[PBE+D3(BJ)] Hf2SSe2Te [Cm], +1.2% uniaxial strain along [001]: a = 25.58 Å, unit-cell parameter b = 3.724 Å, unit-cell edge length c = 6.530 Å, ρ = 7.396 g cm⁻³, average nearest-neighbour interatomic distance = 2.657 Å, shortest S–neighbor distance in the first coordination shell = 2.532 Å
[GGA-PBEsol] hexagonal MnTe [P63/mmc], under biaxial strain of +2% in the (11-20) plane: a = 4.019 Å, ρ = 6.980 g cm⁻³, average nearest-neighbour interatomic distance = 2.781 Å, shortest Mn–neighbor distance in the first coordination shell = 2.781 Å, lattice strain perpendicular to the (11-20) planes = -1.232 %; vs measured: unstrained MnTe (hexagonal, P63/mmc): density 6.2 g/cm³; unstrained MnTe (α, NiAs type, P63/mmc): a = 4.13, c = 6.672 Å (175 K)
[GGA-PBE] cubic ScPb2SbO6 [Fm-3m]: a = 8.191 Å, ρ = 8.183 g cm⁻³, average nearest-neighbour interatomic distance = 2.191 Å, shortest Sb–neighbor distance in the first coordination shell = 2.003 Å, longest Sb–X distance (X = first-shell neighbor) = 2.003 Å; vs measured: a = 8.105 Å (double perovskite)
[r²SCAN] monoclinic CdSnSi2O6 [C2/c]: a = 10.66 Å, unit-cell parameter b = 9.179 Å, unit-cell edge length c = 5.440 Å, ρ = 4.950 g cm⁻³, average nearest-neighbour interatomic distance = 1.749 Å, β angle of the conventional unit cell = 105.0 degrees
[GGA-PBEsol] ScVMo2 [P2/m]: a = 2.765 Å, unit-cell parameter b = 4.286 Å, unit-cell edge length c = 5.345 Å, ρ = 7.629 g cm⁻³, average nearest-neighbour interatomic distance = 2.647 Å, β angle of the conventional unit cell = 98.52 degrees
[GGA-PBE] tetragonal TiTaNbCo9 [P4mm]: a = 3.615 Å, unit-cell edge length c = 10.82 Å, ρ = 10.01 g cm⁻³, average nearest-neighbour interatomic distance = 2.541 Å
[GGA-PBEsol] tetragonal Pb2HfTiO6 [P4mm], uniaxially strained by +1% along [001]: a = 5.617 Å, unit-cell edge length c = 4.230 Å, ρ = 9.168 g cm⁻³, average nearest-neighbour interatomic distance = 2.042 Å, shortest Hf–neighbor distance in the first coordination shell = 1.987 Å, longest Hf–X distance (X = first-shell neighbor) = 2.243 Å
[r²SCAN] trigonal GaAlSb2 [P3m1]: a = 4.339 Å, unit-cell edge length c = 7.156 Å, ρ = 4.843 g cm⁻³, average nearest-neighbour interatomic distance = 2.662 Å
[GGA-PBE] tetragonal SnGeN2 [I-42d]: a = 5.581 Å, unit-cell edge length c = 7.619 Å, ρ = 6.140 g cm⁻³, average nearest-neighbour interatomic distance = 2.064 Å, shortest Ge–neighbor distance in the first coordination shell = 1.897 Å, longest Ge–X distance (X = first-shell neighbor) = 1.897 Å
[GGA-PBEsol] monoclinic TiBi2FeO6 [C2/m]: a = 5.642 Å, unit-cell parameter b = 5.414 Å, unit-cell edge length c = 7.671 Å, ρ = 8.755 g cm⁻³, average nearest-neighbour interatomic distance = 2.005 Å, β angle of the conventional unit cell = 90.42 degrees
[GGA-PBEsol] CaCu5-type LaNi5, under biaxial strain of +0.8% in the (0001) plane: a = 4.956 Å, unit-cell edge length c = 3.898 Å, ρ = 8.659 g cm⁻³, average nearest-neighbour interatomic distance = 2.492 Å, shortest Ni–neighbor distance in the first coordination shell = 2.418 Å, longest Ni–X distance (X = first-shell neighbor) = 2.478 Å; vs measured: unstrained LaNi5 (P6/mmm): a = 5.018 Å (X-ray diffraction), density 8.3 g/cm³
[rev-vdW-DF2] orthorhombic PbSe [Cmcm], uniaxially strained by +2.4% along [100]: a = 4.385 Å, unit-cell parameter b = 12.01 Å, unit-cell edge length c = 4.407 Å, ρ = 8.193 g cm⁻³, average nearest-neighbour interatomic distance = 2.836 Å, shortest Pb–neighbor distance in the first coordination shell = 2.836 Å; vs measured: unstrained PbSe (Fm-3m): density 8.15 g/cm³ (300 K)
[DFT-LDA] alpha-cristobalite-type CO2, at 6 GPa: a = 3.944 Å, unit-cell edge length c = 5.430 Å, ρ = 3.460 g cm⁻³, average nearest-neighbour interatomic distance = 1.363 Å, ⟨d⟩ from the C site to its 4 NNs = 1.379 Å; vs measured: CO2 (solid, Pa-3) at ambient pressure: density 1.53 g/cm³
[GGA-PBEsol] rhombohedral Sc2InAl2N5 [R-3m], R-3m configuration, 0% heteroatomic pairs: a = 3.089 Å, unit-cell edge length c = 37.54 Å, ρ = 5.277 g cm⁻³, average nearest-neighbour interatomic distance = 2.157 Å
[r²SCAN] monoclinic In8P3As5 [Pm], under biaxial strain of +2% in the (001) plane: a = 7.532 Å, unit-cell parameter b = 4.351 Å, unit-cell edge length c = 14.00 Å, ρ = 5.100 g cm⁻³, average nearest-neighbour interatomic distance = 2.607 Å, shortest As–neighbor distance in the first coordination shell = 2.635 Å
[GGA-PBEsol] orthorhombic SrTiO3 [Amm2]: a = 3.893 Å, unit-cell parameter b = 5.513 Å, unit-cell edge length c = 5.517 Å, ρ = 5.145 g cm⁻³, average nearest-neighbour interatomic distance = 2.073 Å, shortest distance between titanium and a neighbouring atom = 1.906 Å; vs measured: SrTiO3 (Pm-3m): density 5.13 g/cm³ (synthetic)
[GGA-PBE] rhombohedral Mg2Ni3P [R-3m], uniaxially strained by +1.5% along [0001]: a = 4.970 Å, unit-cell edge length c = 11.01 Å, ρ = 5.406 g cm⁻³, average nearest-neighbour interatomic distance = 2.453 Å, shortest P–neighbor distance in the first coordination shell = 2.330 Å, longest P–X distance (X = first-shell neighbor) = 2.330 Å; vs measured: unstrained Mg2Ni3P (R-3m): a = 4.971, c = 10.961 Å (X-ray diffraction)
[GGA-PBEsol] Mn3ZnF8 [P-42m], -1.2% uniaxial strain along [001]: a = 5.186 Å, unit-cell edge length c = 5.109 Å, ρ = 4.619 g cm⁻³, average nearest-neighbour interatomic distance = 2.049 Å, shortest Mn–neighbor distance in the first coordination shell = 2.113 Å, longest Mn–X distance (X = first-shell neighbor) = 2.383 Å
[GGA-PBEsol] Zr3O [R-3c]: a = 5.592 Å, unit-cell edge length c = 15.45 Å, ρ = 6.899 g cm⁻³, average nearest-neighbour interatomic distance = 2.248 Å; vs measured: a = 5.63, c = 15.592 Å (diffraction)
[GGA-PBEsol] Pb3Zr2Te7 [I4/mmm]: a = 5.538 Å, unit-cell edge length c = 25.63 Å, ρ = 7.171 g cm⁻³, average nearest-neighbour interatomic distance = 2.913 Å
[PBE+D3(BJ)] orthorhombic SiCO4 [Cmmm], at 2 GPa: a = 5.988 Å, unit-cell parameter b = 6.237 Å, unit-cell edge length c = 2.415 Å, ρ = 3.833 g cm⁻³, average nearest-neighbour interatomic distance = 1.625 Å, shortest Si–neighbor distance in the first coordination shell = 1.670 Å
[r²SCAN] BiSbTe2Se, free-standing 2D crystal: a = 4.266 Å, average nearest-neighbour interatomic distance = 2.984 Å, out-of-plane distance between the outermost atoms = 7.319 Å
[PBE+D3(BJ)] InGa3Se3S [P3m1], -1.6% biaxial strain in the (0001) plane: a = 3.724 Å, unit-cell edge length c = 16.05 Å, ρ = 5.109 g cm⁻³, average nearest-neighbour interatomic distance = 2.475 Å, shortest Se–neighbor distance in the first coordination shell = 2.460 Å, longest Se–X distance (X = first-shell neighbor) = 2.599 Å
[PBE+U] hexagonal Gd3NdCu2Si6 [P6/mmm]: a = 8.047 Å, unit-cell edge length c = 4.189 Å
[DFT-LDA] ε-TaN [P-62m]: a = 5.150 Å, unit-cell edge length c = 2.874 Å, ρ = 14.71 g cm⁻³, average nearest-neighbour interatomic distance = 2.064 Å; vs measured: a = 5.191, c = 2.906 Å (ε, hexagonal), density 13800 kg/m³ (ε, hexagonal)
[GGA-PBEsol] hexagonal LiCaP [P-62m], under biaxial strain of +1% in the (0001) plane: a = 6.978 Å, unit-cell edge length c = 4.090 Å, ρ = 2.252 g cm⁻³, average nearest-neighbour interatomic distance = 2.748 Å, shortest Li–neighbor distance in the first coordination shell = 2.625 Å, longest Li–X distance (X = first-shell neighbor) = 3.267 Å
[GGA-PBE] ferroelectric orthorhombic HfO2, under biaxial strain of -3.6% in the (001) plane: a = 5.097 Å, unit-cell parameter b = 4.887 Å, unit-cell edge length c = 5.221 Å, ρ = 10.75 g cm⁻³, average nearest-neighbour interatomic distance = 2.046 Å, shortest Hf–neighbor distance in the first coordination shell = 2.014 Å; vs measured: unstrained HfO2 (tetragonal, P42/nmc): density 10.01 g/cm³ (high-temperature phase)
[PBE+U] Ni4SbB3O10 [Cm]: a = 7.601 Å, unit-cell parameter b = 15.71 Å, unit-cell edge length c = 3.187 Å, β angle of the conventional unit cell = 101.1 degrees
[GGA-PBEsol] hexagonal Ni2AsBr [P-6m2], at 15 GPa: a = 3.506 Å, unit-cell edge length c = 5.223 Å, ρ = 8.129 g cm⁻³, average nearest-neighbour interatomic distance = 2.381 Å, shortest Ni–neighbor distance in the first coordination shell = 2.351 Å, longest Ni–X distance (X = first-shell neighbor) = 2.470 Å
[GGA-PBEsol] hexagonal Ag6CSe [P-6m2], at 12 GPa: a = 4.320 Å, unit-cell edge length c = 7.606 Å, ρ = 9.971 g cm⁻³, average nearest-neighbour interatomic distance = 2.394 Å, average Ag-site bond length (first coordination sphere) = 2.577 Å
[GGA-PBE] orthorhombic TmNiGa [Pnma]: a = 6.742 Å, unit-cell parameter b = 4.247 Å, unit-cell edge length c = 7.306 Å
[GGA-PBEsol] orthorhombic Sr2Hf2SiCl5 [Immm], under biaxial strain of +0.5% in the (010) plane: a = 3.915 Å, unit-cell parameter b = 7.511 Å, unit-cell edge length c = 16.10 Å, ρ = 5.175 g cm⁻³, average nearest-neighbour interatomic distance = 2.669 Å, shortest Si–neighbor distance in the first coordination shell = 2.539 Å